Q: What does harmonic phonons (r2SCAN+U, with PBEsol+U's Born charges) give for Li2MnF6 (P321)?
A: The lowest optical phonon at Γ (negative if imaginary) by r2SCAN+U is 87 cm⁻¹, the highest phonon at Γ without the LO shift by r2SCAN+U is 683 cm⁻¹, the lowest phonon among the waves that double the cell (negative if imaginary) by r2SCAN+U is 59 cm⁻¹, the most imaginary phonon (negative, or 0 if there is none) by r2SCAN+U is 0 cm⁻¹, the top of the phonon spectrum by r2SCAN+U is 711 cm⁻¹ and the mean phonon frequency by r2SCAN+U is 333 cm⁻¹.

Q: What does harmonic phonons (r2SCAN+U, with PBEsol+U's Born charges) give for trirutile CrF6LiZn (P42nm)?
A: The lowest optical phonon at Γ (negative if imaginary) by r2SCAN+U is 64 cm⁻¹, the highest phonon at Γ without the LO shift by r2SCAN+U is 624 cm⁻¹, the lowest phonon among the waves that double the cell (negative if imaginary) by r2SCAN+U is 54 cm⁻¹, the most imaginary phonon (negative, or 0 if there is none) by r2SCAN+U is 0 cm⁻¹, the top of the phonon spectrum by r2SCAN+U is 630 cm⁻¹ and the mean phonon frequency by r2SCAN+U is 305 cm⁻¹.

Q: What does r2SCAN+U, harmonic give for Li4O5U (I4/m)?
A: The lowest optical phonon at Γ (negative if imaginary) by r2SCAN+U is 179 cm⁻¹, the highest phonon at Γ without the LO shift by r2SCAN+U is 719 cm⁻¹, the lowest phonon among the waves that double the cell (negative if imaginary) by r2SCAN+U is 78 cm⁻¹, the most imaginary phonon (negative, or 0 if there is none) by r2SCAN+U is 0 cm⁻¹, the top of the phonon spectrum by r2SCAN+U is 770 cm⁻¹ and the mean phonon frequency by r2SCAN+U is 336 cm⁻¹.

Task: estimate the r2SCAN+U, harmonic result for O2-type CoLiO2.
Answer: lowest optical phonon at Γ (negative if imaginary) by r2SCAN+U 65 cm⁻¹, highest phonon at Γ without the LO shift by r2SCAN+U 696 cm⁻¹, lowest phonon among the waves that double the cell (negative if imaginary) by r2SCAN+U 46 cm⁻¹, most imaginary phonon (negative, or 0 if there is none) by r2SCAN+U 0 cm⁻¹, top of the phonon spectrum by r2SCAN+U 715 cm⁻¹ and mean phonon frequency by r2SCAN+U 436 cm⁻¹
Experiment gives CoLiO2 (rhombohedral layered, R-3m) a highest zone-centre phonon of 595 cm⁻¹ (Raman spectroscopy).

Q: What does harmonic phonons (r2SCAN+U, with PBEsol+U's Born charges) give for Li2CrO3 (C2/m)?
A: The lowest optical phonon at Γ (negative if imaginary) by r2SCAN+U is 182 cm⁻¹, the highest phonon at Γ without the LO shift by r2SCAN+U is 664 cm⁻¹, the lowest phonon among the waves that double the cell (negative if imaginary) by r2SCAN+U is 88 cm⁻¹, the most imaginary phonon (negative, or 0 if there is none) by r2SCAN+U is 0 cm⁻¹, the top of the phonon spectrum by r2SCAN+U is 733 cm⁻¹ and the mean phonon frequency by r2SCAN+U is 403 cm⁻¹.

Q: What does r2SCAN+U, harmonic give for LuO3Ti perovskite?
A: The lowest optical phonon at Γ (negative if imaginary) by r2SCAN+U is 78 cm⁻¹, the highest phonon at Γ without the LO shift by r2SCAN+U is 642 cm⁻¹, the lowest phonon among the waves that double the cell (negative if imaginary) by r2SCAN+U is 61 cm⁻¹, the most imaginary phonon (negative, or 0 if there is none) by r2SCAN+U is 0 cm⁻¹, the top of the phonon spectrum by r2SCAN+U is 668 cm⁻¹ and the mean phonon frequency by r2SCAN+U is 334 cm⁻¹.

Q: What does harmonic phonons (r2SCAN+U, with PBEsol+U's Born charges) give for CoNi4O5 (I4/m)?
A: The lowest optical phonon at Γ (negative if imaginary) by r2SCAN+U is 197 cm⁻¹, the highest phonon at Γ without the LO shift by r2SCAN+U is 490 cm⁻¹, the lowest phonon among the waves that double the cell (negative if imaginary) by r2SCAN+U is 124 cm⁻¹, the most imaginary phonon (negative, or 0 if there is none) by r2SCAN+U is 0 cm⁻¹, the top of the phonon spectrum by r2SCAN+U is 570 cm⁻¹ and the mean phonon frequency by r2SCAN+U is 319 cm⁻¹.

Q: What does r2SCAN+U, harmonic give for CrLi3O4 (P2/c)?
A: The lowest optical phonon at Γ (negative if imaginary) by r2SCAN+U is -474 cm⁻¹, the highest phonon at Γ without the LO shift by r2SCAN+U is 793 cm⁻¹, the lowest phonon among the waves that double the cell (negative if imaginary) by r2SCAN+U is -484 cm⁻¹, the most imaginary phonon (negative, or 0 if there is none) by r2SCAN+U is -484 cm⁻¹ and the top of the phonon spectrum by r2SCAN+U is 813 cm⁻¹.

Task: estimate the harmonic phonons (r2SCAN+U, with PBEsol+U's Born charges) result for rutile MnF2 (P42/mnm).
Answer: lowest optical phonon at Γ (negative if imaginary) by r2SCAN+U 51 cm⁻¹, highest phonon at Γ without the LO shift by r2SCAN+U 475 cm⁻¹, lowest phonon among the waves that double the cell (negative if imaginary) by r2SCAN+U 55 cm⁻¹, most imaginary phonon (negative, or 0 if there is none) by r2SCAN+U 0 cm⁻¹, top of the phonon spectrum by r2SCAN+U 488 cm⁻¹ and mean phonon frequency by r2SCAN+U 240 cm⁻¹
When it is measured, the highest zone-centre phonon is 476 cm⁻¹ (rutile, single crystal, 298 K, B2g, highest Raman-active mode; infrared modes not listed, Raman scattering).

Task: estimate the harmonic phonons (r2SCAN+U, with PBEsol+U's Born charges) result for orthorhombic F6Li3V.
Answer: lowest optical phonon at Γ (negative if imaginary) by r2SCAN+U 74 cm⁻¹, highest phonon at Γ without the LO shift by r2SCAN+U 626 cm⁻¹, lowest phonon among the waves that double the cell (negative if imaginary) by r2SCAN+U 47 cm⁻¹, most imaginary phonon (negative, or 0 if there is none) by r2SCAN+U 0 cm⁻¹, top of the phonon spectrum by r2SCAN+U 661 cm⁻¹ and mean phonon frequency by r2SCAN+U 312 cm⁻¹

Q: What does harmonic phonons (r2SCAN+U, with PBEsol+U's Born charges) give for spinel CoCr2O4 (Fd-3m)?
A: The lowest optical phonon at Γ (negative if imaginary) by r2SCAN+U is 198 cm⁻¹, the highest phonon at Γ without the LO shift by r2SCAN+U is 686 cm⁻¹, the lowest phonon among the waves that double the cell (negative if imaginary) by r2SCAN+U is 109 cm⁻¹, the most imaginary phonon (negative, or 0 if there is none) by r2SCAN+U is 0 cm⁻¹, the top of the phonon spectrum by r2SCAN+U is 694 cm⁻¹ and the mean phonon frequency by r2SCAN+U is 407 cm⁻¹.
When CoCr2O4 (Fd-3m) is measured, the highest zone-centre phonon is 687.6 cm⁻¹ (single crystal, 300 K, Raman).

Q: What does harmonic phonons (r2SCAN+U, with PBE+U's Born charges) give for MnNiO2 (R-3m)?
A: The lowest optical phonon at Γ (negative if imaginary) by r2SCAN+U is 165 cm⁻¹, the highest phonon at Γ without the LO shift by r2SCAN+U is 515 cm⁻¹, the lowest phonon among the waves that double the cell (negative if imaginary) by r2SCAN+U is 114 cm⁻¹, the most imaginary phonon (negative, or 0 if there is none) by r2SCAN+U is 0 cm⁻¹, the top of the phonon spectrum by r2SCAN+U is 560 cm⁻¹ and the mean phonon frequency by r2SCAN+U is 297 cm⁻¹.

Task: estimate the harmonic phonons (r2SCAN+U, with PBEsol+U's Born charges) result for ilmenite NiTiO3 (R-3).
Answer: lowest optical phonon at Γ (negative if imaginary) by r2SCAN+U 193 cm⁻¹, highest phonon at Γ without the LO shift by r2SCAN+U 706 cm⁻¹, lowest phonon among the waves that double the cell (negative if imaginary) by r2SCAN+U 126 cm⁻¹, most imaginary phonon (negative, or 0 if there is none) by r2SCAN+U 0 cm⁻¹, top of the phonon spectrum by r2SCAN+U 767 cm⁻¹ and mean phonon frequency by r2SCAN+U 379 cm⁻¹
When NiTiO3 (R-3) is measured, the highest zone-centre phonon is 705 cm⁻¹ (powder, Raman spectroscopy).

Task: estimate the r2SCAN+U, harmonic result for spinel Co2O4Zn.
Answer: lowest optical phonon at Γ (negative if imaginary) by r2SCAN+U 186 cm⁻¹, highest phonon at Γ without the LO shift by r2SCAN+U 730 cm⁻¹, lowest phonon among the waves that double the cell (negative if imaginary) by r2SCAN+U 112 cm⁻¹, most imaginary phonon (negative, or 0 if there is none) by r2SCAN+U 0 cm⁻¹, top of the phonon spectrum by r2SCAN+U 736 cm⁻¹ and mean phonon frequency by r2SCAN+U 444 cm⁻¹
Experimentally, Co2O4Zn (spinel, Fd-3m) has a highest zone-centre phonon of 686.31 cm⁻¹ (A1g, highest Raman mode, cation-disordered electrodeposited film, Raman spectroscopy).

Q: What does harmonic phonons (r2SCAN+U, with PBE+U's Born charges) give for CoNiO2 (R-3m)?
A: The lowest optical phonon at Γ (negative if imaginary) by r2SCAN+U is 198 cm⁻¹, the highest phonon at Γ without the LO shift by r2SCAN+U is 541 cm⁻¹, the lowest phonon among the waves that double the cell (negative if imaginary) by r2SCAN+U is 123 cm⁻¹, the most imaginary phonon (negative, or 0 if there is none) by r2SCAN+U is 0 cm⁻¹, the top of the phonon spectrum by r2SCAN+U is 568 cm⁻¹ and the mean phonon frequency by r2SCAN+U is 311 cm⁻¹.

Q: What does harmonic phonons (r2SCAN+U, with PBEsol+U's Born charges) give for Li2O3V (C2/m)?
A: The lowest optical phonon at Γ (negative if imaginary) by r2SCAN+U is 170 cm⁻¹, the highest phonon at Γ without the LO shift by r2SCAN+U is 666 cm⁻¹, the lowest phonon among the waves that double the cell (negative if imaginary) by r2SCAN+U is 96 cm⁻¹, the most imaginary phonon (negative, or 0 if there is none) by r2SCAN+U is 0 cm⁻¹, the top of the phonon spectrum by r2SCAN+U is 789 cm⁻¹ and the mean phonon frequency by r2SCAN+U is 393 cm⁻¹.

Task: estimate the harmonic phonons (r2SCAN+U, with PBE+U's Born charges) result for ilmenite-type MnNiO3 (R-3).
Answer: lowest optical phonon at Γ (negative if imaginary) by r2SCAN+U 196 cm⁻¹, highest phonon at Γ without the LO shift by r2SCAN+U 677 cm⁻¹, lowest phonon among the waves that double the cell (negative if imaginary) by r2SCAN+U 131 cm⁻¹, most imaginary phonon (negative, or 0 if there is none) by r2SCAN+U 0 cm⁻¹, top of the phonon spectrum by r2SCAN+U 711 cm⁻¹ and mean phonon frequency by r2SCAN+U 412 cm⁻¹

Q: What does harmonic phonons (r2SCAN+U, with PBEsol+U's Born charges) give for LiVO2 (I41/amd)?
A: The lowest optical phonon at Γ (negative if imaginary) by r2SCAN+U is 187 cm⁻¹, the highest phonon at Γ without the LO shift by r2SCAN+U is 592 cm⁻¹, the lowest phonon among the waves that double the cell (negative if imaginary) by r2SCAN+U is 116 cm⁻¹, the most imaginary phonon (negative, or 0 if there is none) by r2SCAN+U is 0 cm⁻¹, the top of the phonon spectrum by r2SCAN+U is 661 cm⁻¹ and the mean phonon frequency by r2SCAN+U is 381 cm⁻¹.

Task: estimate the harmonic phonons (r2SCAN+U, with PBEsol+U's Born charges) result for Co5Li3O10 (C2/m) (element: Li).
Answer: lowest optical phonon at Γ (negative if imaginary) by r2SCAN+U 165 cm⁻¹, highest phonon at Γ without the LO shift by r2SCAN+U 655 cm⁻¹, lowest phonon among the waves that double the cell (negative if imaginary) by r2SCAN+U 58 cm⁻¹, most imaginary phonon (negative, or 0 if there is none) by r2SCAN+U 0 cm⁻¹, top of the phonon spectrum by r2SCAN+U 695 cm⁻¹ and mean phonon frequency by r2SCAN+U 432 cm⁻¹

Q: What does r2SCAN+U, harmonic give for Li4Ni4FeO9 (C2/m)?
A: The lowest optical phonon at Γ (negative if imaginary) by r2SCAN+U is 129 cm⁻¹, the highest phonon at Γ without the LO shift by r2SCAN+U is 560 cm⁻¹, the lowest phonon among the waves that double the cell (negative if imaginary) by r2SCAN+U is 66 cm⁻¹, the most imaginary phonon (negative, or 0 if there is none) by r2SCAN+U is 0 cm⁻¹, the top of the phonon spectrum by r2SCAN+U is 602 cm⁻¹ and the mean phonon frequency by r2SCAN+U is 358 cm⁻¹.

Q: What does harmonic phonons (r2SCAN+U, with PBEsol+U's Born charges) give for CrF6Li2 (P42/mnm)?
A: The lowest optical phonon at Γ (negative if imaginary) by r2SCAN+U is -253 cm⁻¹, the highest phonon at Γ without the LO shift by r2SCAN+U is 710 cm⁻¹, the lowest phonon among the waves that double the cell (negative if imaginary) by r2SCAN+U is -251 cm⁻¹, the most imaginary phonon (negative, or 0 if there is none) by r2SCAN+U is -253 cm⁻¹ and the top of the phonon spectrum by r2SCAN+U is 714 cm⁻¹.